Calculated properties

With PBEsol, we obtain for the (110) surface of SrCaAuAl (space group Amm2, no. 38) (10.9 Å thick film) a N(E) within ~0.2 eV of EF of 0.786 states/eV per atom.
Calculations on the (100) surface of Pd3Ni (space group I4/mmm, no. 139) (3.8 Å thick film) with HSE06 (remark: doubtful: the cells may be in different spin or electronic states, so their differences needn't come from the stated change) yield a N(E) within ~0.2 eV of EF of 0.269 states/eV per atom, a spin polarization near the Fermi level of 2.98 % and a largest atomic spin magnetic moment of 1.611 Bohr magnetons.
Calculations on the (11-20) surface of ordered Sc2Ga0.5Al0.5N (space group P-6m2, no. 187) (8.0 Å thick film) with HISS yield a workfunction of 2.79 eV.
Calculations on fergusonite YNbO4 (space group C2/c) with PBEsol yield a theoretical widest DOS gap near the Fermi level EF of 3.572 eV and a theoretical ε(lowest unoccupied) − ε(highest occupied) of 3.572 eV. Experiment gives it a band gap of 4.1 eV (powder, absorption edge and luminescence excitation).
With WC, we obtain for ordered AlP0.25As0.25Sb0.5 (space group Amm2, no. 38) a harmonic mean of the directional hole effective masses of 0.212 m0.
Calculations on a (10-10) film of TiTaAl (about 8 Å thick, with Ga for the outermost Al) with PBEsol yield a workfunction of 3.99 eV.
Calculations on a neutral Hf vacancy defect (Vac_{Hf}) in HfIr2Zn (space group Fm-3m, no. 225) (32-atom host supercell) with HSE06 (remark: doubtful) yield a N(E) within ~0.4 eV of EF of 0.236 states/eV per atom.
Calculations on Ga substituting for Ge (site 3 of 3) in La2Pt3AgGe4 (space group C222) (1 in 12) with PBEsol yield a N(E) within ~0.4 eV of EF of 0.480 states/eV per atom.
With MACE-MPA-0 (machine-learned potential), we obtain for a neutral Rb vacancy defect (Vac_{Rb}) in Rb2PdCl3I (space group Amm2, no. 38) (28-atom supercell, elemental reference states) a defect formation energy of 3.47 eV.
Calculations on a neutral Ga-on-Sc antisite (Ga_{Sc}) (site 1 of 3) in Mg2Sc3GaO8 (space group Cm, no. 8) (28-atom supercell, elemental reference states) with PBEsol yield a defect formation energy of 5.06 eV.
Calculations on the (010) surface of HfRhAl (space group Pnma, no. 62) (8.5 Å thick film) with rev-vdW-DF2 (remark: doubtful: it includes the strain energy of another functional's geometry) yield an E_surf of 2.13 J m⁻².
Calculations on LaCu2Si2 (space group Fmmm, no. 69) with LAK yield a N(E) within ~0.4 eV of EF of 0.261 states/eV per atom.
With HSE06, we obtain for the (010) surface of ScBi2S4Cl (space group C2/m, no. 12) (7.8 Å thick film) a theoretical lowest direct bandgap of 2.650 eV.
Calculations on a neutral Se vacancy defect (Vac_{Se}) in a sheet of Ni5SiSe2 (32-atom host supercell) with r2SCAN (remark: doubtful) yield a workfunction of 4.95 eV.
With LDA, we obtain for a sheet of Sb4S3Se3 (space group Pmc21) (2 layers) a harmonic mean of the directional hole effective masses of 0.764 m0.
Calculations on Ag substituting for Hf in HfNi2Si2 (space group I4/mmm) (1 in 5) with HSE06 yield a N(E) within ~0.4 eV of EF of 0.369 states/eV per atom.